First-principles data

## hexagonal scandium cobalt carbide ScCo2C [P6222], [1-100] axis strained uniaxially by +2.4%
r2SCAN results
lattice parameter along the a axis: 4.783 Å
lattice constant c: 6.990 Å
density: 6.391 g/cm3
mean nearest-neighbor separation: 2.048 Å
minimum distance from Sc to its nearest neighbors: 2.600 Å
maximum first-shell Sc–neighbour separation r_max: 2.931 Å

## cubic As6Cu4N12O [I-43m], 9 GPa
r2SCAN results
lattice parameter along the a axis: 8.221 Å
density: 5.307 g/cm3
mean nearest-neighbor separation: 1.809 Å
minimum distance from N to its nearest neighbors: 1.769 Å
maximum first-shell N–neighbour separation r_max: 1.978 Å
change in cell volume: -5.896 %

## WMo4 [C2/m]
r2SCAN results
lattice parameter along the a axis: 13.02 Å
lattice constant b: 4.459 Å
lattice constant c: 2.740 Å
density: 11.97 g/cm3
mean nearest-neighbor separation: 2.732 Å
conventional-cell β: 98.03 deg

## trigonal C2GeNb [P3m1], under biaxial strain of -1% in the (0001) plane
r2SCAN results
lattice parameter along the a axis: 3.270 Å
lattice constant c: 22.40 Å
density: 6.070 g/cm3
mean nearest-neighbor separation: 2.016 Å
minimum distance from C to its nearest neighbors: 1.990 Å
maximum first-shell C–neighbour separation r_max: 2.174 Å

## HfMn2As2 [I4/mmm], -0.5% biaxial strain in the (110) plane
r2SCAN results
lattice parameter along the a axis: 3.994 Å
lattice constant c: 9.208 Å
density: 9.907 g/cm3
mean nearest-neighbor separation: 2.426 Å
minimum distance from Hf to its nearest neighbors: 3.048 Å
maximum first-shell Hf–neighbour separation r_max: 3.383 Å

## CaBePH [P3m1]
HSE06 results
lattice parameter along the a axis: 3.761 Å
lattice constant c: 4.408 Å
density: 2.493 g/cm3
mean nearest-neighbor separation: 1.846 Å

## Pd3TaTeSe7 [Pm], -2.4% uniaxial strain along [001]
r2SCAN+D3(BJ) results
lattice parameter along the a axis: 5.619 Å
lattice constant b: 3.681 Å
lattice constant c: 12.58 Å
density: 7.540 g/cm3
mean nearest-neighbor separation: 2.514 Å
minimum distance from Pd to its nearest neighbors: 2.472 Å

## monoclinic hafnium tin sulfide HfSnS4 [C2/m]
r2SCAN+D3(BJ) results
lattice parameter along the a axis: 12.09 Å
lattice constant b: 3.631 Å
lattice constant c: 6.365 Å
density: 5.124 g/cm3
mean nearest-neighbor separation: 2.541 Å
conventional-cell β: 99.15 deg

## monoclinic Fe-Co-Mn compound Fe3CoMn2 [C2/m]
PBEsol results
remark: doubtful
lattice parameter along the a axis: 7.795 Å
lattice constant b: 3.434 Å
lattice constant c: 4.908 Å
density: 8.995 g/cm3
mean nearest-neighbor separation: 2.419 Å
conventional-cell β: 109.1 deg

## IrSi [P21/c], -2.4% biaxial strain in the (001) plane
r2SCAN results
lattice parameter along the a axis: 4.494 Å
lattice constant b: 4.428 Å
lattice constant c: 5.871 Å
density: 13.50 g/cm3
mean nearest-neighbor separation: 2.388 Å
minimum distance from Ir to its nearest neighbors: 2.388 Å
experiment: unstrained IrSi (Pnma): density 13.065 g/cm³ (X-ray)

## rhombohedral indium fluoride InF3 [R-3c], under biaxial strain of +1.5% in the (0001) plane
PBEsol results
remark: doubtful
lattice parameter along the a axis: 5.425 Å
lattice constant c: 14.42 Å
experiment: unstrained InF3 (VF3 type, R-3c): a = 5.419, c = 14.43 Å

## Ta5NbS8 [Pm], at 4.5 GPa
r2SCAN results
lattice parameter along the a axis: 9.446 Å
lattice constant b: 3.341 Å
lattice constant c: 9.451 Å
density: 8.055 g/cm3
mean nearest-neighbor separation: 2.458 Å
minimum distance from Ta to its nearest neighbors: 2.439 Å

## monoclinic ordered Na0.25Li0.75HSe [P2]
HSE06 results
lattice parameter along the a axis: 6.029 Å
lattice constant b: 5.962 Å
lattice constant c: 6.690 Å
density: 2.519 g/cm3
mean nearest-neighbor separation: 1.878 Å
conventional-cell β: 94.43 deg

## orthorhombic nickel germanide Ni5Ge [Cmme], non-spin-polarized
r2SCAN results
lattice parameter along the a axis: 5.018 Å
lattice constant b: 6.814 Å
lattice constant c: 7.600 Å
density: 9.357 g/cm3
mean nearest-neighbor separation: 2.460 Å

## tetragonal Y-Lu-Ru-Ni compound YLu5Ru4Ni2 [I4/mmm], 1.5 GPa
r2SCAN results
lattice parameter along the a axis: 4.701 Å
lattice constant c: 19.54 Å
density: 11.43 g/cm3
mean nearest-neighbor separation: 2.835 Å
minimum distance from Lu to its nearest neighbors: 2.810 Å
maximum first-shell Lu–neighbour separation r_max: 3.324 Å

## ZnO [P3m1]
r2SCAN results
lattice parameter along the a axis: 3.231 Å
lattice constant c: 13.14 Å
density: 5.688 g/cm3
mean nearest-neighbor separation: 1.975 Å
minimum distance from O to its nearest neighbors: 1.973 Å
maximum first-shell O–neighbour separation r_max: 1.978 Å
experiment: ZnO (zincite, P63mc): density 5.606 g/cm³

## orthorhombic ordered In0.75Ga0.25As0.5Sb0.5 [Pmm2]
r2SCAN results
lattice parameter along the a axis: 4.394 Å
lattice constant b: 4.415 Å
lattice constant c: 12.48 Å
density: 5.541 g/cm3
mean nearest-neighbor separation: 2.669 Å
minimum distance from As to its nearest neighbors: 2.557 Å

## BaAg2As2 [I4/mmm], -0.8% uniaxial strain along [001]
r2SCAN results
lattice parameter along the a axis: 4.585 Å
lattice constant c: 11.17 Å
density: 7.114 g/cm3
mean nearest-neighbor separation: 2.830 Å
minimum distance from Ba to its nearest neighbors: 3.492 Å
maximum first-shell Ba–neighbour separation r_max: 3.612 Å
experiment: unstrained BaAg2As2 (I4/mmm): a = 4.603, c = 10.867 Å (295 K, diffraction)

## trigonal Nb3S5Se3Sn [P3m1], 2 GPa
r2SCAN+rVV10 results
lattice parameter along the a axis: 3.488 Å
lattice constant c: 23.38 Å
density: 5.357 g/cm3
mean nearest-neighbor separation: 2.533 Å
minimum distance from S to its nearest neighbors: 2.482 Å
maximum first-shell S–neighbour separation r_max: 2.494 Å

## rhombohedral Co-Al compound CoAl6 [R-3m], in the ferromagnetic phase
PBEsol results
lattice parameter along the a axis: 2.810 Å
lattice constant c: 45.93 Å
density: 3.503 g/cm3
mean nearest-neighbor separation: 2.644 Å

## orthorhombic barium strontium rhodium hydride BaSrRhH5 [Imm2], [100] axis strained uniaxially by -2.4%
HSE06 results
lattice parameter along the a axis: 5.247 Å
lattice constant b: 5.659 Å
lattice constant c: 7.975 Å
density: 4.668 g/cm3
mean nearest-neighbor separation: 1.948 Å
minimum distance from Rh to its nearest neighbors: 1.677 Å

## Ti2CrIr2CuGa2 [P-4m2]
PBEsol results
lattice parameter along the a axis: 4.257 Å
lattice constant c: 6.043 Å
density: 11.15 g/cm3
mean nearest-neighbor separation: 2.600 Å

## tetragonal AgCu2S4Sb [I-42m]
r2SCAN results
lattice parameter along the a axis: 5.575 Å
lattice constant c: 10.72 Å
density: 4.835 g/cm3
mean nearest-neighbor separation: 2.344 Å

## monoclinic ordered Hf0.5Ti0.5S0.5Se1.5 [Pm]
r2SCAN+D3(BJ) results
lattice parameter along the a axis: 6.045 Å
lattice constant b: 3.617 Å
lattice constant c: 6.258 Å
density: 6.011 g/cm3
mean nearest-neighbor separation: 2.520 Å
conventional-cell β: 90.06 deg

## face-centered cubic Pd
PBEsol results
lattice parameter along the a axis: 3.878 Å
density: 12.12 g/cm3
mean nearest-neighbor separation: 2.742 Å
experiment: a = 3.89 Å (cubic), density 12 g/cm³ (at STP)

## orthorhombic Ti-Co-Ni compound TiCo3Ni5 [Imm2]
r2SCAN results
remark: doubtful
lattice parameter along the a axis: 3.574 Å
lattice constant b: 7.422 Å
lattice constant c: 7.506 Å
density: 8.642 g/cm3
mean nearest-neighbor separation: 2.443 Å

## hexagonal cobalt zirconium silicide Co6ZrSi4 [P-6m2]
PBEsol results
lattice parameter along the a axis: 6.461 Å
lattice constant c: 3.529 Å
density: 7.253 g/cm3
mean nearest-neighbor separation: 2.292 Å

## tetragonal Fe-Co-Ni compound FeCo2Ni [I-4m2], under biaxial strain of -0.8% in the (001) plane
PBEsol results
lattice parameter along the a axis: 3.464 Å
lattice constant c: 6.997 Å
density: 9.194 g/cm3
mean nearest-neighbor separation: 2.449 Å
minimum distance from Ni to its nearest neighbors: 2.449 Å
maximum first-shell Ni–neighbour separation r_max: 2.462 Å

## monoclinic C10H8N2 [P21/c], [001] axis strained uniaxially by +3%
HSE06+D3 results
lattice parameter along the a axis: 3.910 Å
lattice constant b: 9.142 Å
lattice constant c: 11.85 Å
density: 1.225 g/cm3
mean nearest-neighbor separation: 1.163 Å
minimum distance from N to its nearest neighbors: 1.169 Å
experiment: C10H8N2 (P21/c): a = 3.975, b = 9.263, c = 11.591 Å (100 K, diffraction, on the paper's own axes)

## K3Li2Nb5O15 [P4/mbm], -1.5% biaxial strain in the (110) plane
HSE06 results
lattice parameter along the a axis: 12.58 Å
lattice constant c: 3.903 Å
density: 4.495 g/cm3
mean nearest-neighbor separation: 2.063 Å
minimum distance from Li to its nearest neighbors: 2.059 Å
maximum first-shell Li–neighbour separation r_max: 2.261 Å
experiment: unstrained K3Li2Nb5O15 (tungsten bronze, P4bm): density 4.3 g/cm³ (single crystal)

## orthorhombic chromium molybdenum arsenide CrMoAs2 [Pmc21], 8 GPa
r2SCAN results
lattice parameter along the a axis: 3.247 Å
lattice constant b: 6.177 Å
lattice constant c: 5.769 Å
density: 8.548 g/cm3
mean nearest-neighbor separation: 2.426 Å
minimum distance from Cr to its nearest neighbors: 2.386 Å

## Sc2FeGa4Sn2 [I4/mmm], +0.75% biaxial strain in the (001) plane
r2SCAN results
lattice parameter along the a axis: 4.253 Å
lattice constant c: 18.98 Å
density: 6.405 g/cm3
mean nearest-neighbor separation: 2.656 Å
minimum distance from Ga to its nearest neighbors: 2.465 Å
maximum first-shell Ga–neighbour separation r_max: 3.037 Å